Simulation summary

KB$_2$SbO$_6$ in R$\bar{3}$ by HSE06 hybrid DFT → cell parameter a 4.892 angstrom, unit-cell edge length c 18.39 angstrom, ρ 3.638 g/cm³, average distance from each atom to its closest neighbor 1.572 angstrom
hcp Mg, +1% (0001) biaxial strain by r2SCAN meta-GGA → cell parameter a 3.203 angstrom, longest Mg–neighbour distance in the first coordination sphere 3.203 angstrom; vs measured: unstrained Mg (hcp, P63/mmc): a = 3.21, c = 5.21 Å (298 K)
ScPo in P63/mmc by r2SCAN meta-GGA → cell parameter a 4.086 angstrom, unit-cell edge length c 7.771 angstrom, ρ 7.505 g/cm³, average distance from each atom to its closest neighbor 3.056 angstrom; vs measured: a = 4.206, c = 6.92 Å (diffraction)
Ba$_3$OS$_2$ in P$\bar{3}$m1, P$\bar{3}$m1 configuration, 33% heteroatomic pairs by HSE06 hybrid DFT → cell parameter a 4.302 angstrom, unit-cell edge length c 10.66 angstrom, ρ 4.781 g/cm³, average distance from each atom to its closest neighbor 3.017 angstrom
Ta$_5$Nb$_3$Mn$_4$In$_4$ in I4mm, external pressure of 2.5 GPa by r2SCAN meta-GGA → cell parameter a 5.878 angstrom, unit-cell edge length c 15.49 angstrom, ρ 11.56 g/cm³, average distance from each atom to its closest neighbor 2.681 angstrom, shortest Nb–X distance (X in the first shell) 2.607 angstrom, longest Nb–neighbour distance in the first coordination sphere 3.133 angstrom
In$_3$Ga$_4$P$_4$As$_3$ in R3m by HSE06 hybrid DFT → cell parameter a 4.058 angstrom, ρ 4.859 g/cm³, average distance from each atom to its closest neighbor 2.449 angstrom
hexagonal WC in P$\bar{6}$m2, uniaxial strain ∥ [1$\bar{1}$00]: -2.4% by r2SCAN meta-GGA → cell parameter a 2.866 angstrom, unit-cell edge length c 2.844 angstrom, ρ 15.83 g/cm³, average distance from each atom to its closest neighbor 2.179 angstrom, shortest W–X distance (X in the first shell) 2.179 angstrom, longest W–neighbour distance in the first coordination sphere 2.198 angstrom; vs measured: unstrained WC (hP2, P-6m2): a = 2.91 Å; unstrained WC (simple hexagonal, P-6m2): density = 15.7 g/cm³
Ba$_3$FeSn$_2$O$_9$ in P$\bar{3}$m1, uniaxial strain ∥ [11$\bar{2}$0]: -1.6% by r2SCAN meta-GGA → cell parameter a 5.771 angstrom, unit-cell edge length c 7.089 angstrom, ρ 6.981 g/cm³, average distance from each atom to its closest neighbor 2.162 angstrom, shortest Fe–X distance (X in the first shell) 1.931 angstrom, longest Fe–neighbour distance in the first coordination sphere 2.052 angstrom
PbSnO$_3$ in C2/m, -1.5% (001) biaxial strain by r2SCAN+rVV10 → cell parameter a 14.02 angstrom, b lattice parameter 3.201 angstrom, unit-cell edge length c 7.647 angstrom, ρ 8.321 g/cm³, average distance from each atom to its closest neighbor 2.097 angstrom, shortest Sn–X distance (X in the first shell) 2.038 angstrom; vs measured: unstrained PbSnO3 (phase not stated): density = 8.1 g/cm³
Y$_5$Nb$_2$O$_{12}$ in C2/m, -1% (001) biaxial strain by r2SCAN meta-GGA → cell parameter a 12.22 angstrom, b lattice parameter 5.804 angstrom, unit-cell edge length c 7.430 angstrom, ρ 5.424 g/cm³, average distance from each atom to its closest neighbor 2.121 angstrom, shortest Y–X distance (X in the first shell) 2.268 angstrom
OsTlBr$_6$ in R$\bar{3}$m by r2SCAN meta-GGA → cell parameter a 10.23 angstrom, unit-cell edge length c 8.520 angstrom, ρ 5.638 g/cm³, average distance from each atom to its closest neighbor 2.591 angstrom, shortest Br–X distance (X in the first shell) 2.466 angstrom, longest Br–neighbour distance in the first coordination sphere 2.466 angstrom
TiWCo$_9$Cu in R3m, uniaxial strain ∥ [1$\bar{1}$00]: -0.75% by DFT (PBEsol) → cell parameter a 4.997 angstrom, unit-cell edge length c 18.27 angstrom, ρ 10.35 g/cm³, average distance from each atom to its closest neighbor 2.459 angstrom, shortest W–X distance (X in the first shell) 2.455 angstrom, longest W–neighbour distance in the first coordination sphere 2.556 angstrom